* cementite (Fe3C) in Pnma: r2SCAN+D3 volume 9.5 Å³/atom; vs expt.: volume 9.67 Å³/atom (140 K, diffraction)
* AgAsSe2 in R-3m, no. 166: optB86b-vdW volume 21.3 Å³/atom; vs expt.: volume 22.54 Å³/atom (diffraction)
* 1T-TiS2 in P-3m1, no. 164: PBEsol volume 18.3 Å³/atom; vs expt.: volume 18.96 Å³/atom (diffraction)
* alpha-MnAs in P63/mmc: r2SCANh volume 18.4 Å³/atom; vs expt.: MnAs (Pnma): volume 16.73 Å³/atom (diffraction)
* rock-salt MgS in Fm-3m: B3LYP volume 18.1 Å³/atom; vs expt.: volume 17.61 Å³/atom (diffraction)
* LiAlO2 in P41212, no. 92: r2SCAN+D3 volume 10.2 Å³/atom; vs expt.: volume 10.43 Å³/atom (345 K, diffraction)
* ScAu in Pm-3m: optB88-vdW volume 19.5 Å³/atom; vs expt.: volume 19.14 Å³/atom (diffraction)
* Co2VGa in Fm-3m: r2SCAN+D3 volume 11.5 Å³/atom; vs expt.: volume 12.08 Å³/atom (diffraction)
* UB2 in P6/mmm, no. 191: MACE-MPA-0 (a learned potential that was trained on PBE), at its own relaxed structure and not DFT's volume 10.9 Å³/atom; vs expt.: volume 11.28 Å³/atom (diffraction)
* SmRh2 in Fd-3m: BLYP volume 19.3 Å³/atom; vs expt.: volume 17.86 Å³/atom (diffraction)
* Pb3Bi(PO4)3 in Cc, no. 9: MS2 volume 14.7 Å³/atom
* orthorhombic SnSe in Pnma, no. 62: PET-MAD (a learned potential that was trained on r2SCAN), at its own relaxed structure and not DFT's volume 28.1 Å³/atom; vs expt.: SnSe (Fm-3m): volume 27.27 Å³/atom (diffraction)
* alpha-Sn: B3LYP volume 37.1 Å³/atom; vs expt.: volume 34.19 Å³/atom (diffraction)
* RbOs2O6 in Fd-3m: AM05 volume 14.4 Å³/atom; vs expt.: volume 14.37 Å³/atom (300 K, diffraction)
* Re4Si7 in Cm, no. 8: B3LYP volume 14.1 Å³/atom
* B2 TiRu: LDA volume 13.8 Å³/atom; vs expt.: volume 14.42 Å³/atom (diffraction)
* euclase (BeAlSiO4(OH)): revTPSS volume 8.8 Å³/atom; vs expt.: volume 8.67 Å³/atom (diffraction)
* orpiment (As2S3) in P21/c, no. 14: rVV10 volume 23.8 Å³/atom; vs expt.: volume 23.38 Å³/atom (diffraction)
* lawsonite (CaAl2Si2O7(OH)2·H2O) in Cmcm, no. 63: r²SCAN volume 8.9 Å³/atom; vs expt.: volume 8.88 Å³/atom (295 K, diffraction)
* KZn4(BO3)3 in P2/c, no. 13: HSE06+D3 volume 12.4 Å³/atom; vs expt.: volume 12.70 Å³/atom (diffraction)
* rock salt EuTe in Fm-3m, no. 225: PBEsol volume 32.4 Å³/atom; vs expt.: volume 35.68 Å³/atom (diffraction)
* cerussite (PbCO3) in Pnma, no. 62: optB88-vdW volume 13.6 Å³/atom; vs expt.: volume 13.50 Å³/atom (diffraction)
* Fe2P in P-62m, no. 189: HSE06 volume 12.7 Å³/atom; vs expt.: volume 11.42 Å³/atom (85 K, diffraction)
* orthorhombic Ag8SiS6: revTPSS (remark: it relaxed far from the starting structure) volume 19.0 Å³/atom; vs expt.: volume 19.59 Å³/atom (diffraction)
* Na3MoO4Cl in P4/nmm: AM05 volume 17.1 Å³/atom; vs expt.: volume 16.66 Å³/atom (296 K, diffraction)
* V4O7 in P-1, no. 2: optB86b-vdW volume 10.0 Å³/atom; vs expt.: volume 9.82 Å³/atom (diffraction)
* α-MoO3: PBE0 (remark: it relaxed far from the starting structure) volume 14.6 Å³/atom; vs expt.: volume 12.69 Å³/atom (diffraction)
* Hf3Ge2 in P4/mbm, no. 127: PBE volume 19.0 Å³/atom
* chalcopyrite AgInTe2: HSE06 volume 34.1 Å³/atom; vs expt.: volume 33.02 Å³/atom (diffraction)
* NaV2O5 in Pmmn: PBE+D3 volume 12.1 Å³/atom; vs expt.: volume 12.25 Å³/atom (295 K, diffraction)
* Ag2CrO4 in Pnma: optB86b-vdW volume 13.7 Å³/atom; vs expt.: volume 13.99 Å³/atom (diffraction)
* Na2In2GeSe6 in Cc, no. 9: vdW-DF-cx volume 28.6 Å³/atom; vs expt.: volume 28.33 Å³/atom (293 K, diffraction)